Within DFT-HSE06, YThN2 (space group P4/mmm) is found to have a calculated bandgap energy of 0.0 eV.
Be₂SiGeAs₂P₂ (space group P1) was studied in DFT-PBE, where its calculated bandgap energy equals 0.0 eV.
BN (space group P-6m2) was studied in WC, where its calculated bandgap energy equals 4.3 eV. In experiments on it, the optical gap is 6.04 eV (deep-UV cryogenic micro-photoluminescence of the exciton).
Within PBE0@PBE, a free-standing 2D crystal of Na₂H₆SnO₆ (space group R3̄) (N = 2 layers) is found to have a calculated bandgap energy of 6.2 eV.
LiCaN (space group Pnma) was studied in HSE06@PBE, where its calculated bandgap energy equals 2.5 eV.
Within DFT-PBEsol, tetragonal SrTiO₃ (space group I4/mcm) is found to have a calculated bandgap energy of 2.0 eV. As measured, it has a band gap of 3.22 eV (perovskite, single crystal, 8 K, photoluminescence).
Within WC, zinc blende InBi(110) (thickness t = 12.1 Å) (remark: doubtful: so small a gap may close between the k-points) is found to have a calculated bandgap energy of 0.0 eV.
Within HSE06@PBE, B1 NaBr(001) (thickness t = 15.1 Å) is found to have a calculated bandgap energy of 5.3 eV. In experiments on bulk NaBr (NaCl structure, Fm-3m), the band gap is 7.5 eV.
AlTaO4 (space group P2/c) was studied in HSE06@PBE, where its calculated bandgap energy equals 5.4 eV.
Within DFT-HSE06, B1 AlN(110) (thickness t = 10.0 Å) is found to have a calculated bandgap energy of 2.3 eV. Experiment gives bulk AlN (hexagonal) a band gap of 6.2 eV (300 K, direct).
Within HSE06@PBE, a free-standing 2D crystal of 4H-SnS₂ (space group P6₃mc) (N = 4 layers) is found to have a calculated bandgap energy of 2.0 eV. As measured, bulk SnS2 (4-layer polytype, P63mc) has a band gap of 2.22 eV (optical absorption).
A free-standing 2D crystal of SnGeSeTe (space group Pmc2₁) (N = 3 layers) was studied in rev-vdW-DF2, where its calculated bandgap energy equals 0.7 eV.
Within DFT (LDA), the (0001) facet of TiGe (titanium germanide) (space group P6₃/mmc) (thickness t = 7.6 Å) (remark: doubtful: the gap is so narrow that the bands may be crossed or inverted) is found to have a calculated bandgap energy of 0.1 eV.
Within PBE+D3(BJ), LiO4I (space group I41/a) is found to have a calculated bandgap energy of 1.6 eV.
orthorhombic AgInS₂(010) (thickness t = 16.3 Å) was studied in DFT (LDA), where its calculated bandgap energy equals 0.8 eV. In experiments on bulk AgInS2 (Pna21), the band gap is 1.98 eV (300 K, polarized electroreflectance).
tetragonal ZrOS(101) (space group P4/nmm) (thickness t = 9.3 Å) was studied in PBE0, where its calculated bandgap energy equals 3.0 eV.
CoIrNi2Si4 (space group P21/m) was studied in DFT-PBE, where its calculated bandgap energy equals 0.0 eV.
SbVS₄ (space group P2/m) was studied in PBE+D3(BJ) (remark: doubtful), where its calculated bandgap energy equals 0.0 eV.
Within HSEsol, a sheet of SnGeSe2 (space group Pmc21) (1 layer) is found to have a calculated bandgap energy of 1.6 eV.
Within WC, the (001) surface of rutile SnO2 (space group P42/mnm) (4.8 Å film) is found to have a calculated bandgap energy of 0.2 eV. Experiment gives bulk SnO2 (P42/mnm) a band gap of 3.6 eV (bulk).
A free-standing 2D crystal of InGaSe₂ (indium gallium selenide) (space group P3m1) (N = 2 layers) was studied in PBE0@PBE, where its calculated bandgap energy equals 2.3 eV.
Within HSE06+D3(BJ), TlAlPAs(112̄0) (space group P3m1) (thickness t = 10.3 Å) is found to have a calculated bandgap energy of 1.2 eV.
In₄AlP₂As₃ (space group C2) was studied in PBE0@PBE, where its calculated bandgap energy equals 1.8 eV.
4H-SiC was studied in DFT-HSE06, where its calculated bandgap energy equals 3.2 eV. As measured, it has a band gap of 3.23 eV (4H, indirect).